Simulation summary

[PET-MAD-S 1.6 (machine-learned potential)] trigonal SrGaSiH (space group #156), biaxial ε_∥ = -2%, (0001) plane: volume = 18.2 Å³/atom [measured: unstrained SrGaSiH (P3m1): volume = 19.00 Å³/atom (diffraction)]
[rSCAN] tetragonal ordered AlAs₀.₅Sb₀.₅ (space group #115): volume = 26.1 Å³/atom
[DFT (PBE)] infinite-layer CaCuO₂, biaxial ε_∥ = -1%, (100) plane: volume = 12.0 Å³/atom
[PBE+D4] cubic BAs, biaxial ε_∥ = +3%, (001) plane: volume = 14.1 Å³/atom [measured: unstrained BAs (F-43m): volume = 13.63 Å³/atom (diffraction)]
[DFT (PBEsol)] B1 HfN, biaxial ε_∥ = -1.2%, (110) plane: volume = 11.2 Å³/atom [measured: unstrained HfN (Fm-3m): volume = 11.53 Å³/atom (diffraction)]
[r2SCAN meta-GGA] rock-salt ZrN: volume = 12.1 Å³/atom [measured: volume = 11.99 Å³/atom (diffraction)]
[vdW-DF] antifluorite Na₂Se (space group #225), 2 GPa: volume = 25.8 Å³/atom [measured: Na2Se (Fm-3m) at ambient pressure: volume = 26.31 Å³/atom (diffraction)]
[DFT (PBEsol)] hexagonal LaGa₂ (space group #191): volume = 23.1 Å³/atom [measured: volume = 23.71 Å³/atom (diffraction)]
[MS2] B2 WMo (space group Pm-3m): volume = 15.5 Å³/atom
[r2SCAN meta-GGA] fluorite-type AuAl₂: volume = 18.1 Å³/atom [measured: volume = 18.00 Å³/atom (diffraction)]
[PET-MAD-S 1.6 (machine-learned potential)] trigonal TaVGe (space group #156): volume = 16.1 Å³/atom
[DFT (PBE)] B1 TaC: volume = 11.2 Å³/atom [measured: volume = 11.04 Å³/atom (diffraction)]
[r2SCAN meta-GGA] CsS2 (space group I4/mmm): volume = 35.5 Å³/atom
[RPBE] sphalerite-type CdSe, biaxial ε_∥ = +1%, (001) plane: volume = 31.3 Å³/atom [measured: unstrained CdSe (P63mc): volume = 28.05 Å³/atom (diffraction)]
[DFT (PBEsol)] tetragonal AlB₂P₂As (space group #119), under uniaxial strain of +0.5% in the [001] direction: volume = 15.0 Å³/atom
[PBE+D3] fluorite-type SrCl2 (space group Fm-3m), -3% uniaxial strain along [111]: volume = 28.3 Å³/atom [measured: unstrained SrCl2 (Fm-3m): volume = 28.23 Å³/atom (diffraction)]
[PET-OMAD-S (machine-learned potential)] rhombohedral ordered Cd₀.₅Zn₀.₅S (space group #160): volume = 21.9 Å³/atom
[WC] trigonal HfTi₂C₃ (space group #164): volume = 10.8 Å³/atom
[DFT (PBEsol)] m-ZrO₂, 6 GPa: volume = 11.2 Å³/atom [measured: ZrO2 (P21/c) at ambient pressure: volume = 11.74 Å³/atom (diffraction)]
[DFT (PBEsol)] monoclinic BaCd₂As₂ (space group #12): volume = 26.8 Å³/atom
[r2SCAN meta-GGA] trigonal Sn₃Se₂Te (space group #164): volume = 28.7 Å³/atom
[PET-OMAD-S (machine-learned potential)] CaPb3S4 (space group Pm-3m): volume = 25.0 Å³/atom
[PET-OMAD-S (machine-learned potential)] laurite (RuS₂): volume = 14.5 Å³/atom [measured: volume = 14.72 Å³/atom (diffraction)]
[DFT (PBEsol)] MgZnTe2 (space group P-4m2), -0.5% biaxial strain in the (001) plane: volume = 30.5 Å³/atom
[rSCAN] hexagonal ordered Si₀.₅Ge₀.₅ (space group #187), biaxial ε_∥ = -3.6%, (101̄0) plane: volume = 20.2 Å³/atom
[r2SCAN meta-GGA] W2RuCu (space group I4/mmm): volume = 14.2 Å³/atom
[DFT (PBEsol)] rhombohedral Al4C3 (space group R-3m), at 2 GPa: volume = 11.4 Å³/atom [measured: Al4C3 (R-3m) at ambient pressure: volume = 11.42 Å³/atom (diffraction)]
[DFT (PBE)] tetragonal ordered Si₀.₅Ge₀.₂₅Sn₀.₂₅ (space group #115), biaxial ε_∥ = -1.5%, (001) plane: volume = 24.4 Å³/atom
[DFT (PBEsol)] Ga3P2Sb (space group Imm2): volume = 22.6 Å³/atom
[DFT (PBEsol)] tetragonal ordered Hf₀.₅Zr₀.₅N (space group #123): volume = 11.6 Å³/atom
[DFT (PBEsol)] NiCuAl (space group I4mm): volume = 11.7 Å³/atom
[RPBE] cubic ZnO (space group #216), biaxial ε_∥ = +1.5%, (001) plane: volume = 12.9 Å³/atom [measured: unstrained ZnO (P63mc): volume = 11.90 Å³/atom (293 K, diffraction)]